First-principles data

cubic CrFe3S4 in P-43m | OFR2 (remark: doubtful) | computed energy band gap: 0.00 eV
trigonal Ti5Mo4 in P-3m1, +1.2% (10-10) biaxial strain | HSE | computed energy band gap: 0.00 eV
In3P2As in I4/mmm | LDA | computed energy band gap: 0.00 eV
NbS3-I in P-1 | LDA | computed energy band gap: 0.29 eV; vs expt.: band gap = 1.0 eV (photoconduction edge)